DFT results

monoclinic CrKLaO3 (#5), +2.4% biaxial strain in the (001) plane / CHGNet 0.3.0 (machine-learned potential) / volume: 16.1 Å³/atom
tetragonal Li2PbSn (#123), -3% uniaxial strain along [110] / MACE-MPA-0 (machine-learned potential) / volume: 21.7 Å³/atom
alpha-Sn (Fd-3m) / LAK / volume: 38.2 Å³/atom; vs measured: volume = 34.19 Å³/atom (diffraction)
hexagonal Al9Co2Eu (#191) / GGA-PBE / volume: 17.4 Å³/atom; vs measured: volume = 17.40 Å³/atom (293 K, diffraction)
monoclinic GaSbTe3 (#9) / GGA-PBE / volume: 36.0 Å³/atom
Ta2O5 (Pmmn) / PET-OMAD-S (machine-learned potential) (remark: doubtful) / volume: 13.8 Å³/atom; vs measured: Ta2O5 (Pmmm): volume = 12.73 Å³/atom (diffraction)
monoclinic ruthenium(VIII) oxide (#15), -0.8% uniaxial strain along [001] / r²SCAN+D3(BJ) / volume: 14.5 Å³/atom
cubic K3N12W4 (#229), at 8 GPa / PET-MAD-S 1.6 (machine-learned potential) / volume: 12.9 Å³/atom
Zr3Fe4Si4 (Immm) / GGA-PBE / volume: 14.4 Å³/atom
tetragonal Ba2O6ScTa (#123) / MACE-MPA-0 (machine-learned potential) / volume: 14.5 Å³/atom
orthorhombic trisilver arsenide (#25), -1% biaxial strain in the (001) plane / rev-vdW-DF2 / volume: 18.0 Å³/atom
baddeleyite-type hafnium dioxide / GGA-PBEsol / volume: 11.4 Å³/atom; vs measured: volume = 11.53 Å³/atom (diffraction)
cubic double perovskite barium yttrium niobate / PW91 / volume: 15.4 Å³/atom; vs measured: volume = 14.99 Å³/atom (diffraction)
monoclinic O6Si2Sn (#5) / GGA-PBE / volume: 14.8 Å³/atom
trigonal BaGe2MgO8Sr2 (#164), -4.5% biaxial strain in the (0001) plane / rigid-ion Morse (force field) / volume: 13.4 Å³/atom
monoclinic MgZn2 (#15) / GGA-PBEsol / volume: 16.1 Å³/atom; vs measured: MgZn2 (P63/mmc): volume = 16.23 Å³/atom (diffraction)
monoclinic lutetium orthoaluminate (#12), at 6 GPa / GGA-PBE / volume: 11.2 Å³/atom
monoclinic GaInO3 (#8), +2% uniaxial strain along [010] / GGA-PBE / volume: 12.8 Å³/atom; vs measured: unstrained GaInO3 (P63/mmc): volume = 11.42 Å³/atom (diffraction)
tetragonal ordered Zr0.5Hf0.5N (#123) / GGA-PBE / volume: 11.9 Å³/atom
Cd2HgZnTe4 (P3m1), P3m1 order with 20% unlike pairs / SevenNet-l3i5 (machine-learned potential) / volume: 34.9 Å³/atom
PbBi (P4/mmm) / GGA-PBE / volume: 32.3 Å³/atom
Li2TaNbO6 (R3), +1.5% biaxial strain in the (0001) plane / GGA-PBE / volume: 11.8 Å³/atom
Sc3InN4 (Pm-3m) / PET-OMAD-S (machine-learned potential) / volume: 11.5 Å³/atom
orthorhombic NbO5Ta (#25), -1% biaxial strain in the (100) plane / SevenNet-0 (machine-learned potential) / volume: 14.2 Å³/atom
rhombohedral C3NTi4 (#166), +2.4% biaxial strain in the (0001) plane / CHGNet 0.3.0 (machine-learned potential) / volume: 10.3 Å³/atom
rhombohedral InN5Sc2Y2 (#160), -4.5% biaxial strain in the (11-20) plane / PET-OMat-S (machine-learned potential) / volume: 12.3 Å³/atom
Co4GeSi3 (P21) / GFN1-xTB (tight binding) / volume: 11.6 Å³/atom
ZrWMo2S8 (Pmm2), +2% uniaxial strain along [100] / GFN1-xTB (tight binding) (remark: doubtful: it relaxed to a cell whose proportions differ from the given one's by over 8%) / volume: 18.6 Å³/atom
rhombohedral MnNi (#166) / GGA-PBEsol (remark: doubtful) / volume: 10.4 Å³/atom; vs measured: MnNi (P4/mmm): volume = 11.89 Å³/atom (diffraction)
hexagonal Cr4MoN5 (#187) / revPBE / volume: 8.6 Å³/atom
rhombohedral Al2NP (#160), +1% uniaxial strain along [1-100] / PET-OMAD-S (machine-learned potential) / volume: 15.0 Å³/atom
tetragonal Ga2InN3 (#119), +2% uniaxial strain along [001] / r²SCAN / volume: 12.8 Å³/atom